Simulation summary

| crystal | symmetry | system | expt. | method | remark | result |
|---|---|---|---|---|---|---|
| TiWCuAl | No. 216 | - | - | DFT (r2SCAN) | - | Debye temperature from elastic constants 327.4 K |
| TaMo<sub>2</sub> | No. 139 | - | - | EAM (force field) | - | lowest zone-center optical phonon frequency (negative if imaginary) 152.9 cm⁻¹ |
| LuHf<sub>2</sub>B<sub>6</sub> | No. 166 | - | - | DFT (PBEsol) | - | enthalpy of formation -1.0 eV per atom |
| RuAl<sub>2</sub> | No. 123 | - | - | WC | - | volume 17 Å³ per atom |
| AuAg<sub>2</sub>In | No. 164 | - | - | PET-MAD-S 1.6 (machine-learned potential) | - | volume 19 Å³ per atom |
| cubic potassium calcium fluoride | - | - | KCaF3 (Pnma): density 2.67 g/cm³ (single crystal, laser host, lightly Yb-doped) | DFT (PBEsol) | - | theoretical density 2.649 g/cm3; ⟨d<sub>NN</sub>⟩ 2.384 angstrom; a 4.403 angstrom; mean distance between the calcium site and the 6 closest atoms 2.201 angstrom |
| VNbCS | No. 160 | - | - | MACE-MPA-0 (machine-learned potential) | - | bulk elastic modulus 135 GPa |
| gray tin (tin) | - | -0.8% biaxial strain in the (110) plane | unstrained Sn (I41/amd): Young's modulus 55 GPa (polycrystal, rolled), Poisson's ratio 0.33 (293 K, annealed); unstrained Sn (β (tetragonal), I41/amd): shear modulus 20.6 GPa | DFT (PBEsol) | - | density of states within about 0.2 eV of the Fermi energy 0.067 states/eV per atom; isotropic shear modulus μ (Hill approximation) 22.07 GPa; modulus of elasticity (Hill average) 56.73 GPa; total energy per atom referenced to zero strain 1.182 meV per atom; average in-plane normal stress (+ tensile, − compressive) -0.621 GPa; ν<sub>VRH</sub> 0.285 |
| TiNbAl2 | I-4m2 | - | - | SevenNet-0 (machine-learned potential) | - | elastic tensor component C<sub>11</sub> 152.4 GPa; elastic tensor component C<sub>12</sub> 178.4 GPa; elastic tensor component C<sub>13</sub> 101.6 GPa; elastic tensor component C<sub>33</sub> 181.5 GPa; elastic tensor component C<sub>44</sub> 3.50 GPa |
| antifluorite lithium telluride | - | at 3 GPa | - | DFT (PBEsol) | - | calculated band gap 2.2 eV |
| In<sub>2</sub>ScN<sub>3</sub> | No. 164 | - | - | PET-OMat-S (machine-learned potential) | - | volume 13 Å³ per atom |
| AlAg | P3m1 | on the lattice of AlCu | - | DFT (PBEsol) | - | calculated band gap 0.0 eV |
| AlBAs2 | P-4m2 | at 6 GPa | - | DFT (r2SCAN) | - | volume 17 Å³ per atom |
| RbO<sub>3</sub>Cl | No. 160 | - | formation enthalpy -392.4 kJ/mol (298 K) | DFT-LDA | doubtful: it includes the strain energy of another functional's geometry | enthalpy of formation -1.1 eV per atom |
| TiHfCN | No. 156 | - | - | DFT (r2SCAN) | - | volume 11 Å³ per atom |
| gallium(III) nitride (GaN) | - | +0.75% biaxial strain in the (0001) plane | unstrained GaN (P63mc): volume 11.52 Å³/atom (diffraction) | PET-OMAD-S (machine-learned potential) | - | volume 12 Å³ per atom |